With rev-vdW-DF2, we obtain for ZnSn$_7$O$_8$ (space group Cm, #8) (-1% [100] uniaxial strain) a cell volume per atom of 17.0 Å^3/atom.
Calculations on SnGe (space group P2) with DFT (PBEsol) yield a N(E) within ~0.4 eV of E$_F$ of 0.400 states/eV per atom.
With DFT (PBE), we obtain for NbW$_5$ (space group Cmmm, #65) a K$_0$ of 280 GPa.
With PET-OMat-S (machine-learned potential), we obtain for PbSiGe2 (space group R3m) a cell volume per atom of 27.3 Å^3/atom.
With PET-OMAD-S+D3(BJ) (machine-learned potential), we obtain for ZrHf$_3$O$_8$ (space group Amm2, #38) ((100) in-plane biaxial strain of -0.8%) a cell volume per atom of 10.6 Å^3/atom.
Calculations on rock-salt LaP (space group Fm-3m) (+1.5% biaxial strain in the (001) plane) with PBE+D3(BJ) yield a lowest optical-branch frequency at the BZ center (negative for an imaginary mode) of 157.8 cm⁻¹.
Calculations on Cu$_4$Hf$_3$As$_2$ (space group P$\bar{6}$2m, #189) with PET-OMAD-S (machine-learned potential) yield a second-order elastic constant C$_{44}$ of 83.21 GPa, a Poisson's ratio ν$_H$ in the Hill approximation of 0.326, a longitudinal sound velocity v$_l$ (polycrystalline) of 4.354 km s⁻¹, an aggregate shear-wave velocity V$_S$ of 2.211 km s⁻¹ and a Debye characteristic temperature from elastic data of 298.5 K.
Calculations on AlPt$_2$Co (space group R3m, #160) with DFT (PBEsol) yield a c-axis Drude plasma frequency of 3.664 eV, a ⟨ρλ⟩ (orientational average) of 8.370 10⁻¹⁶ Ω m², a basal-plane resistivity scaling figure of merit (ρ$_{0λ}$) of 6.499 10⁻¹⁶ Ω m² and a c-axis resistivity–mean free path product of 19.72 10⁻¹⁶ Ω m².
Calculations on Bi$_2$Al$_4$AsSb (space group P$\bar{4}$2m, #111) with DFT-LDA yield a Debye characteristic temperature from elastic data of 263.5 K.
Calculations on NbK$_3$O$_8$ (space group I$\bar{4}$2m, #121) ((110) in-plane biaxial strain of +2%) with r2SCAN+rVV10 yield a calculated E$_{gap}$ of 3.29 eV.
With r2SCAN+rVV10, we obtain for SnAu$_4$SiSb$_4$ (space group Amm2, #38) (remark: doubtful) a N(E) within ~0.2 eV of E$_F$ of 0.478 states/eV per atom.
Calculations on MoHfCN (space group R3m, #160) with revPBE (remark: doubtful: it includes the strain energy of another functional's geometry) yield a formation energy of -0.77 eV atom⁻¹.
Calculations on Ag$_2$Mg (space group Fd$\bar{3}$m, #227) with EAM (force field) yield a lowest optical-branch frequency at the BZ center (negative for an imaginary mode) of 25.33 cm⁻¹.
Calculations on GeSiO$_4$ (space group C222$_1$, #20) (+1% [001] uniaxial strain) with DFT (PBE) yield a cell volume per atom of 15.4 Å^3/atom.
Calculations on potassium (space group Im$\bar{3}$m, #229) (at 2 gigapascals) with DFT (PBE) yield a unit-cell parameter a of 4.764 Å, a calculated density of 1.201 g cm⁻³, a mean NN distance of 4.126 Å, a shortest K–neighbor distance in the first coordination shell of 4.126 Å, a maximum first-shell bond length around potassium of 4.126 Å and a volume change of -26.67 %. In experiments on K (bcc, Im-3m) at ambient pressure, a = 5.32 Å (293 K) and the density is 0.86 g/cm³.
Calculations on CsKH$_6$SnO$_6$ (space group R3, #146) with r2SCAN meta-GGA yield a unit-cell parameter a of 6.945 Å, a cell length c of 12.55 Å, a calculated density of 3.732 g cm⁻³, a mean NN distance of 1.297 Å, a shortest O–neighbor distance in the first coordination shell of 0.978 Å and a maximum first-shell bond length around oxygen of 0.980 Å.
With DFT (PBEsol), we obtain for GaIn$_2$SbAs$_2$ (space group Imm2, #44) a calculated density of 5.572 g cm⁻³, a mean NN distance of 2.600 Å, a unit-cell parameter a of 4.299 Å, a unit-cell edge length b of 4.324 Å, a cell length c of 18.31 Å and an average distance from the Sb site to its 4 nearest neighbors of 2.706 Å.
Calculations on Ga$_3$InTe$_2$Se$_2$ (space group P3m1, #156) with PBE+D3(BJ) yield a formation energy of -0.37 eV atom⁻¹.
With DFT (PBEsol), we obtain for CdHgSe2 (space group P3m1) a cell volume per atom of 28.6 Å^3/atom.
Calculations on BiMgK (space group P4/nmm, #129) with RPBE yield a calculated E$_{gap}$ of 0.36 eV. Experiment gives it a band gap of 0.02 eV (single crystal, 5.2 K, scanning tunnelling spectroscopy).
Calculations on In5GaPAs5 (space group P3m1) (-1.5% biaxial strain in the (0001) plane) with DFT (PBEsol) yield a cell volume per atom of 26.3 Å^3/atom.
Calculations on Sc2AlN3 (space group I4/mmm) with DFT (PBEsol) yield a cell volume per atom of 10.4 Å^3/atom.
With r2SCAN meta-GGA, we obtain for HfLaKO$_4$ (space group P4/nmm, #129) a calculated density of 6.381 g cm⁻³, a mean NN distance of 2.167 Å, a unit-cell parameter a of 3.978 Å, a cell length c of 13.83 Å and an average distance from the Hf site to its 5 nearest neighbors of 2.021 Å.
Calculations on Mo$_3$Ta$_3$N$_4$ (space group P4mm, #99) (-0.5% [110] uniaxial strain) with r2SCAN meta-GGA yield a calculated E$_{gap}$ of 0.00 eV.
With MACE-MPA-0 (machine-learned potential), we obtain for In$_2$Zn$_2$O$_5$ (space group P6$_3$/mmc, #194) ((0001) in-plane biaxial strain of +1%) an energy relative to the unstrained structure of 2.289 meV per atom and a mean biaxial stress (tension positive) of 2.652 GPa.
Calculations on VCr$_3$TaN$_5$ (space group Cm, #8) with DFT (PBEsol) yield a N(E) within ~0.2 eV of E$_F$ of 0.692 states/eV per atom.
With DFT-LDA, we obtain for SnCu$_3$ (space group P6$_3$/mmc, #194) (-1.5% [1$\bar{1}$00] uniaxial strain) (remark: doubtful) a N(E) within ~0.2 eV of E$_F$ of 0.284 states/eV per atom.
With rev-vdW-DF2, we obtain for H$_2$NiO$_2$ (space group P$\bar{3}$m1, #164) ((0001) in-plane biaxial strain of +1.5%) a magnetic moment of 0.40 μB per atom.
With r2SCAN meta-GGA, we obtain for AgAlTe2 (space group I-42d) a cell volume per atom of 30.7 Å^3/atom. Measurements on it find a volume of 29.31 Å³/atom (diffraction).
With DFT-LDA, we obtain for zinc-blende GaSb (space group F-43m) (-2.4% uniaxial strain along [001], other dimensions held) an energy relative to the unstrained structure of 4.743 meV per atom and a longitudinal stress in uniaxial tension (+) or compression (−) of -2.187 GPa.
Calculations on B2 CoFe (space group Pm-3m) (-2% biaxial strain in the (001) plane) with DFT (PBE) yield a cell volume per atom of 11.3 Å^3/atom. In experiments on unstrained CoFe (Pm-3m), the volume is 11.66 Å³/atom (diffraction).
With CHGNet 0.3.0 (machine-learned potential), we obtain for spinel zinc thiochromite ((001) in-plane biaxial strain of -0.8%) a cell volume per atom of 17.9 Å^3/atom. Experiment gives unstrained ZnCr2S4 (Fd-3m) a volume of 17.78 Å³/atom (diffraction).